1. HfPt2S4Se2 in P-3m1: BEEF-vdW (remark: doubtful: it relaxed to a cell whose proportions differ from the given one's by over 8%) theoretical energy gap 1.1 eV
2. BaAgGa3 in Fmm2: HISS theoretical energy gap 0.0 eV
3. ScS in P-6m2, on the lattice of ScSe: HSE theoretical energy gap 0.0 eV; vs measured: unstrained ScS (Fm-3m): band gap = 0 eV (a metal, no gap)
4. Pb2In2STe4 in P-3m1: HSE theoretical energy gap 0.4 eV
5. TiIrAl2 in Cmmm: HSE theoretical energy gap 0.0 eV
6. Mg2CdZnO4 in P-4m2, +1% uniaxial strain along [001]: r2SCAN+D3(BJ)-ATM theoretical energy gap 1.8 eV
7. Sc2Ru3Ni in R-3m: r²SCAN theoretical energy gap 0.0 eV
8. BaCaAs2 in P-6m2, -1% uniaxial strain along [1-100]: LDA theoretical energy gap 0.0 eV
9. InSbO3 in R3m, at 4.5 GPa: MS-B86bl theoretical energy gap 3.3 eV
10. Y2InCu3O6 in C2/m, at 8 GPa: GGA-PBEsol theoretical energy gap 2.1 eV
11. BeZnSi2As4 in I-42m: MS0 theoretical energy gap 1.0 eV
12. NaLuSb2O6 in R3, on the lattice of NaLuBi2O6: HISS theoretical energy gap 3.2 eV